First-principles data

Y3As2Se [C2/m] / optB88-vdW / theoretical band gap: 0.0 eV
Y2ZnIn [Fm-3m], +0.5% biaxial strain in the (110) plane / PBEsol / theoretical band gap: 0.0 eV
Sc3InN4 [Pm-3m], -3% uniaxial strain along [111], other dimensions held / HSE06 / theoretical band gap: 1.3 eV
YTlSnI6 [P312] / PBE0 / theoretical band gap: 4.1 eV
Ga2SSe2 [Imm2], +1% biaxial strain in the (001) plane / TASK / theoretical band gap: 2.6 eV
Ga4NAs2P [P3m1] / HSE06 / theoretical band gap: 0.0 eV
HgAsP [P3m1] / HSE06+D3(BJ) / theoretical band gap: 0.3 eV
WZ InAs / r2SCAN (remark: doubtful: the gap is so narrow that the bands may be crossed or inverted) / theoretical band gap: 0.1 eV [lab value: InAs (wurtzite, P63mc): band gap = 0.44 eV (nanostructure, 300 K, polarized photocurrent spectroscopy)]
Cl3F [Cmc21], at 6 GPa / TASK / theoretical band gap: 2.9 eV
LaSc2In3 [P4/mmm] / LDA / theoretical band gap: 0.0 eV
3R-MoSe2 [R3m], +1.5% uniaxial strain along [1-100] / TASK / theoretical band gap: 1.2 eV [lab value: MoSe2 (R3m): optical gap = 1.54 eV (nanostructure, 1 layer, photoluminescence)]
TaWSe3Te [P3m1] / OFR2 / theoretical band gap: 0.0 eV
K2NiF4-type Ca2SiO4 [I4/mmm], -1% biaxial strain in the (100) plane / PBE0 / theoretical band gap: 6.9 eV
AlTaO4 [C2/c] / HSE03 (remark: doubtful) / theoretical band gap: 5.1 eV
Cs2ScAlTe4 [C2] / DD-r²SCANH / theoretical band gap: 3.6 eV
MgInGa4S8 [F-43m], -2% uniaxial strain along [111] / PBEsol+D3(BJ) / theoretical band gap: 0.0 eV